Simulation summary

Q: What does DD-RSH-CAM with spin-orbit coupling give for defect chalcopyrite HgAl2Se4?
A: The theoretical band gap is 2.8 eV.

Task: estimate the r2SCAN result for trigonal Ta6CN2(11-21) (P-31m).
Answer: surface energy 2.7 J/m2

Q: What does PBEsol give for a 14 µm thick 3C-C layer with a doping concentration of 2 × 10¹⁵ cm⁻³?
A: The energy above the binaries is 0.0 meV per atom.

Q: What does r2SCAN give for tetragonal Na7O2Cl3 (I4/mmm)?
A: The volume is 19 Å³/atom.

Q: What does DD-RSH-CAM with spin-orbit coupling give for TlBiCl6 (C2/m)?
A: The theoretical excess of the least direct gap over the band gap by DD-RSH-CAM is 0.32 eV.

Task: estimate the r2SCAN result for interstitial H in Dy5Pd2Tl (I4/mcm) (remark: 4f moments left out).
Answer: binding energy of one added H atom 1.24 eV, volume that one added H atom takes up 0.1 Å³ and change of the cell's net moment with one H atom added -1.36 μB

Task: estimate the r2SCAN+rVV10 result for tetragonal CsNaTe (P4/nmm).
Answer: volume 40 Å³/atom

Task: estimate the r2SCAN result for LaCu2B2C (I4/mmm).
Answer: volume 13 Å³/atom

Task: estimate the HSE06 result for orthorhombic La2ZrSe5 (Pnma).
Answer: theoretical least direct gap 1.42 eV

Task: estimate the r2SCAN (on a learned potential's structures, which DFT didn't relax again where its forces were small, with any size correction from that potential's own relaxations) result for tetragonal Na3SbS4 (ion: Na, by: vacancy, directions: 1).
Answer: migration barrier for Na by vacancies 0.01 eV

Q: What does PBEsol give for 1.6 µm of Al4As3Sb, doped to 1e15 cm⁻³?
A: The energy above the binaries is 27.3 meV per atom.

Task: estimate the PBE (five facets) result for the ScAl (B2) system at a degree of Al richness of 0.6.
Answer: share of {100} facets 13.4 %, mean work function 3.59 eV, spread of the work function 318 meV and mean surface stress 1.11 N/m

Task: estimate the PBE result for hexagonal Th5Sn3 (P63/mcm).
Answer: net magnetic moment 0.0 μB/atom

Q: What does PBEsol give for NbC on nitride planes Al·Al·Al·Al·Al·Al·Al·Al·Al·Al·Al·Al·Al on GaN at −2% strain, In in channel plane 4 (remark: planes in order from the GaN)?
A: The sheet density is 23.0 10¹²/cm², the mean barrier height is 2.07 eV, the least buckling of a nitride plane is 0.59 Å and the depth of the electron gas is 7.84 Å.

Task: estimate the r2SCAN+rVV10 result for rhombohedral KSmSe2 (R-3m).
Answer: density 4.85 g/cm³ and energy above competing phases -174 meV/atom

Task: estimate the evGW0 from r2SCAN result for hexagonal Y2O2S (P-3m1).
Answer: least direct gap by evGW0 5.12 eV

Task: estimate the r2SCAN result for hexagonal SrErAl4 (P6/mmm) (remark: 4f levels left out).
Answer: theoretical band gap 0.0 eV

Task: estimate the PBEsol result for SiC: 4H-SiC with 2 N and 1 O added, and 1 C and 1 Si removed, in charge state −1, structure 7f45be.
Answer: energy from the start -3.38 eV

Q: What does r2SCAN give for CuBe2 (Fd-3m)?
A: The net magnetic moment is 0.0 μB/atom.

Task: estimate the HSE06 result for Ba2YNbO6 (Fm-3m).
Answer: theoretical least direct gap 4.50 eV
Measurements on it find a band gap of 3.8 eV (powder, diffuse reflectance).

Q: What does r2SCAN, against HSE06's band edges give for a Na atom occupying a Ca lattice site in rhombohedral Ca3S2F2 (R-3m)?
A: The defect's donor level, below the conduction-band bottom is 4.26 eV, the defect's acceptor level, above the valence-band top is 0.69 eV and the defect's deepest level, from the nearer band edge is 0.69 eV.

Task: estimate the r2SCAN+D4 result for GeS (P63mc).
Answer: density 4.07 g/cm³ and energy above competing phases 38 meV/atom
In experiments on GeS (amorphous), the density is 3.31 g/cm³.

Task: estimate the r2SCAN+rVV10 result for antiperovskite La3InN(111) (Pm-3m).
Answer: surface energy 1.2 J/m2

Q: What does band alignment in G0W0 (on r2SCAN's bands) give for monoclinic Sc2SeS2(131) (C2/m)?
A: The ionisation energy by G0W0 is 6.17 eV and the electron affinity by G0W0 at the most stable face is 4.21 eV.

Task: estimate the r2SCAN result for tetragonal BaNi2As2 (P4/mmm) (remark: the magnetic order is undecided).
Answer: net magnetic moment 0.0 μB/atom

Q: What does LDA give for monoclinic AgV2SbO8 (C2/m)?
A: The formation energy is -2.0 eV/atom.

Q: What does PBE activation and segregation energies in a Korhonen-type stress, solute and void model give for Cu with 0.15% Zr, 160 nm grains and Σ5(310) boundaries?
A: The log10 of the lifetime in hours is 6.40.

Q: What does r2SCAN give for tetragonal LaNiBC(001) (P4/nmm) (no spin)?
A: The work function is 2.0 eV.

Task: estimate the r2SCAN result for tetragonal La2MgGa2O7 (P-421m).
Answer: formation energy -2.9 eV/atom

Q: What does r2SCAN give for hexagonal LiBaPO4 (P63)?
A: The net magnetic moment is 0.0 μB/atom.

Task: estimate the r2SCAN+rVV10 result for monoclinic TiOBr2 (C2/m).
Answer: density 4.30 g/cm³, energy above competing phases 5 meV/atom and cohesive energy 4.78 eV/atom
When TiOBr2 (phase not stated) is measured, the density is 3.42 g/cm³ (293 K).

Q: What does HSE (33% exact exchange) give for a cubic GaN crystal with 10^16 magnesium atoms per cubic centimeter, grown at 1000 °C and anion share 1 in a hydrogen ambient of 10^−1 bar and subsequently heat-treated at 615 °C (remark: hydrogen from H2 or its compound with the anion, whichever gives it the lower chemical potential)?
A: The acceptor level is 0.351 eV.